Simulation summary

Experiment gives unstrained SmCo3B2 (P6/mmm) a saturation moment per atom of 0.0297 μB. Calculations on SmCo3B2 (P6/mmm) (-3.6% uniaxial strain along [0001]) with PBEsol+SOC (remark: doubtful) yield a net magnetic moment μ of 0.94 μB/atom.
With DFT (r2SCAN), we obtain for orthorhombic Ca2MnO3 (Immm, No. 71) (ε_[010] = +1.2%, uniaxial) a net magnetic moment μ of 0.00 μB/atom.
As measured, MnSi (P213) at ambient pressure has a saturation moment per atom of 0.2 μB (magnetization measurement). With v2-sregTM, we obtain for B20 MnSi (P213) (at 15 GPa) a net magnetic moment μ of 0.49 μB/atom.
Calculations on Nb3WCo8Al4 (Pm-3m) with DFT (r2SCAN) yield a net magnetic moment μ of 0.56 μB/atom.
With TASK, we obtain for tetragonal Np2Rh2Sn (P4/mbm, No. 127) (ε_[001] = +3%, uniaxial) a net magnetic moment μ of 1.48 μB/atom.
Calculations on orthorhombic Ti3Co5 (Cmmm, No. 65) with DFT-PBEsol yield a net magnetic moment μ of 0.07 μB/atom.
Measurements on Ni0.5Pt0.5 (alloy, Fm-3m) at ambient pressure find a saturation moment per atom of 0.22 μB (average moment per atom). With DFT-PBEsol, we obtain for orthorhombic NiPt (Pmma, No. 51) (9 GPa) a net magnetic moment μ of 0.47 μB/atom.
Calculations on rhombohedral MgV2ZrO6 (R3, No. 146) (↑↓↑↓ spin stacking of (10-10) planes) with HSE12 yield a net magnetic moment μ of 0.00 μB/atom.
With LDA+SOC, we obtain for MnPt2Ga (Fm-3m) a net magnetic moment μ of 1.01 μB/atom.
With DFT-PBEsol, we obtain for monoclinic ordered MgMnS1.5Te0.5 (Cm, No. 8) (120° spiral magnetic order) a net magnetic moment μ of 0.00 μB/atom.
With DFT-PBEsol, we obtain for tetragonal Co8Ga (I4/mmm, No. 139) a net magnetic moment μ of 1.27 μB/atom.
With hybrid DFT (HSE06), we obtain for rhombohedral CdCr2GeO6 (R3, No. 146) a net magnetic moment μ of 0.60 μB/atom.